DFT results

1. Cd2SeTe (space group Cm): HISS calculated direct band gap 1.661 eV
2. (1 0 0) KInTe2 surface (space group I4/mcm), 4.3 Å thick layer: HISS+SOC calculated direct band gap 3.013 eV
3. (0 0 1) BaTiO3 surface (space group C2/c), 11.9 Å thick layer: HSE06 hybrid DFT calculated direct band gap 5.348 eV [observed: bulk BaTiO3 (tetragonal, P4mm): smallest direct gap 3.05 eV (single crystal, 298 K, from k^2 extrapolation, optical absorption edge)]
4. Ca2CdSb2 (space group Pnma), (010) surface, 9.2 Å film: HSE06 hybrid DFT calculated direct band gap 1.050 eV
5. RbLiCl2 (space group P4/nmm): HSE12s calculated direct band gap 6.569 eV
6. Te2O3F2 (space group P-1), isolated sheet, thickness 1 layer: HSE06+D3 calculated direct band gap 4.977 eV
7. CaBiS2Br (space group C2/m), (010) surface, 8.0 Å film: HSE06 hybrid DFT calculated direct band gap 3.049 eV
8. (1 1 0) Al2SiTe surface (space group I-42d), 10.5 Å thick layer: mBEEF calculated direct band gap 1.078 eV
9. LuSbI6 (space group C2), sheet, 1 layer: HISS calculated direct band gap 3.674 eV
10. (11-20) Ga3Al2PSb4 surface (space group R3m), 6.4 Å thick layer: r2SCAN meta-GGA calculated direct band gap 0.490 eV
11. SrTcO3 (space group C2/m), (110) surface, 10.4 Å film: HISS calculated direct band gap 2.336 eV
12. (11-20) Li2S surface (space group P6_3/mmc), 3.9 Å thick layer: HSE06@PBE calculated direct band gap 3.884 eV
13. (1 0 0) Ga5N2P2As surface (space group Imm2), 3.6 Å thick layer: HSE06 hybrid DFT calculated direct band gap 1.307 eV
14. CdZn3O4 (space group I-42m), (100) surface, 11.7 Å film: AM05 calculated direct band gap 0.474 eV [observed: CdZn3O4 (alloy, P63mc): band gap 2.46 eV (film, near-band-edge luminescence)]
15. (1 0 0) In3P2As surface (space group C2), 6.3 Å thick layer: GW (G0W0 from r2SCAN) calculated direct band gap 1.661 eV
16. (1 0 0) β-KBH4 surface, 9.3 Å thick layer: SG4 calculated direct band gap 5.377 eV